Simulation summary

## NaLaHf2O6 (space group Fm-3m)
PBEsol results
remark: doubtful: it includes the strain energy of another functional's geometry
energy relative to the Amm2 structure: 81.56 meV/atom

## InGaN2 (space group Cm)
HSE06@PBE results
theoretical band gap: 1.29 eV
experimental value: In0.5Ga0.5N (alloy, wurtzite, P63mc): band gap = 1.75 eV (film, 295 K, optical absorption)

## PtPd4 (space group R-3m), uniaxially strained by +2% along [0001]
PBEsol results
mean transverse strain: -0.617 %

## Pt3CoAl4 (space group R3)
PET-OMat-S (machine-learned potential) results
energy of formation: -0.89 eV/atom

## PdPtNi2 (space group Pmm2), on the lattice of FePtNi2
PBEsol results
density of states within about 0.2 eV of the Fermi level: 1.641 states/eV per atom
mean Fermi velocity: 2.075 10⁵ m/s
spin polarisation near the Fermi level: -63.70 %
largest spin moment on one atom: 0.751 μB

## HfZr3O8 (space group P-4m2), -0.75% biaxial strain in the (001) plane
SevenNet-0 (machine-learned potential) results
volume: 11.5 Å³/atom

## LiNbTeO6 (space group R3)
PET-OMat-S (machine-learned potential) results
elastic constant C44: 112.9 GPa
Poisson's ratio (Hill average): 0.183
longitudinal speed of sound in a polycrystal: 6.796 km/s
transverse speed of sound in a polycrystal: 4.231 km/s
elastic Debye temperature: 608.8 K

## carbon (C) (space group Fd-3m), at 6 GPa
LDA results
theoretical smallest direct gap: 5.606 eV
experimental value: C (diamond, Fd-3m) at ambient pressure: smallest direct gap = 7.3 eV (298 K)

## WMo (space group Pmmm), -4.5% biaxial strain in the (100) plane
PBEsol results
volume: 14.8 Å³/atom

## CdHg2Zn2S5 (space group Imm2), biaxial ε∥ = +1.5%, (010) plane
PET-MAD-S 1.6 (machine-learned potential) results
energy relative to the unstrained cell: 3.061 meV/atom
mean in-plane stress, positive in tension: 1.406 GPa

## MnFe2PtGe2 (space group P3m1), on the lattice of MnFe2NiGe2
PBE results
density of states within about 0.2 eV of the Fermi level: 0.504 states/eV per atom
spin polarisation near the Fermi level: 44.21 %
largest spin moment on one atom: 3.108 μB

## InGaSeTe (space group P-6m2)
PBE+D3(BJ) results
remark: doubtful
shear modulus (Hill average): 14.86 GPa
Young's modulus (Hill average): 37.88 GPa
elastic constant C11: 65.16 GPa
elastic constant C12: 20.86 GPa
elastic constant C13: 14.27 GPa
elastic constant C33: 35.55 GPa

## W3Mo5N8 (space group P-3m1), (0001) in-plane biaxial strain of -3%, no out-of-plane cell relaxation
r²SCAN results
remark: doubtful
energy relative to the unstrained cell: 55.75 meV/atom

## Al2SbP (space group R-3m)
PBE+D3(BJ) results
density of states within about 0.2 eV of the Fermi level: 0.368 states/eV per atom
mean Fermi velocity: 8.812 10⁵ m/s

## B2 CoGa
PBE results
volume: 12.0 Å³/atom
experimental value: volume = 11.92 Å³/atom (diffraction)

## W4PtSi7 (space group Amm2), at 4 GPa
vdW-DF-cx results
density of states within about 0.4 eV of the Fermi level: 0.423 states/eV per atom

## Cd2FeAsO6 (space group Cmc21)
PBE+U results
net moment: 0.00 μB/atom

## In6AlAs5Sb2 (space group Cm), -0.5% uniaxial strain along [010]
PBEsol results
volume: 29.0 Å³/atom

## HfSTe (space group P63mc)
PBE+D3(BJ) results
density: 7.440 g/cm³
mean distance to the nearest neighbour: 2.662 Å
lattice constant a: 3.668 Å
lattice constant c: 12.95 Å
mean distance from the Hf site to its 6 nearest neighbours: 2.724 Å

## ScSbO3 (space group R3m)
r²SCAN results
mean electron mass: 0.61 m_e

## zinc-blende boron antimonide
PBE results
bulk modulus: 98 GPa

## wurtzite gallium(III) nitride, strained +4.5% in shear between [1-100] and [0001]
PBEsol results
mean distance to the nearest neighbour: 1.939 Å
shortest distance from Ga to its first shell of neighbours: 1.937 Å
longest distance from Ga to its first shell of neighbours: 1.956 Å

## W3ZrGeSi7 (space group I4mm)
PBEsol results
energy of formation: -0.40 eV/atom

## Sn3Se2Te (space group P-3m1), biaxial ε∥ = -0.75%, (0001) plane
PBEsol results
lowest optical phonon at the zone centre (negative if imaginary): 32.36 cm⁻¹